Simulation summary

compound & space group & system & method & remark & result & experimental value \\
\hline
Ta$_2$Zr$_3$C$_5$ & C2/m, #12 & Ti$_{Zr}$ (site 2 of 2), 1 in 9 & DFT-PBEsol & doubtful: it includes the strain energy of another functional's geometry & ΔE$_{sub}$ 0.36 eV & - \\
3R graphite (C) & - & two-dimensional (2D) nanosheet, 3 layers & DFT (LDA) & - & work function φ 4.53 eV & C (P63/mmc): work function = 4.8 eV (film, 7 layers, Kelvin probe force microscopy in ultra-high vacuum) \\
CuPt-ordered In$_{0.5}$Ga$_{0.5}$Sb & R3m, #160 & (11$\bar{2}$0) facet, 4.5 Å film & DFT-r2SCAN & - & mean nearest-neighbor separation 2.664 Å; geometric slab thickness excluding atomic radii 3.047 Å; shortest nearest-neighbor distance 2.610 Å & - \\
Co$_3$IrSi$_4$ & R3, #146 & - & DFT-PBE & doubtful: it includes the strain energy of another functional's geometry & E$_{form}$ -0.58 eV per atom & - \\
ZnCd$_5$SeTe$_5$ & P3m1, #156 & Br$_{Te}$ (site 4 of 5), 1 in 15 & AM05 & doubtful: it includes the strain energy of another functional's geometry & ΔE$_{sub}$ 0.48 eV & - \\
LaSr & P$\bar{6}$m2, #187 & (11$\bar{2}$0) facet, 7.7 Å film & DFT-PBEsol & - & mean nearest-neighbor separation 3.552 Å; geometric slab thickness excluding atomic radii 6.365 Å; shortest nearest-neighbor distance 3.271 Å & - \\
Sr$_2$Ag$_2$AsPb & P$\bar{6}$m2, #187 & (11$\bar{2}$0) facet, 9.4 Å film & MACE-MPA-0 (machine-learned potential) & - & surface formation energy 0.59 J/m2 & - \\
anti-CdI2-type Ti$_2$O & - & (11$\bar{2}$0) facet, 4.5 Å film & DFT (LDA) & doubtful: it includes the strain energy of another functional's geometry & surface formation energy 2.40 J/m2 & - \\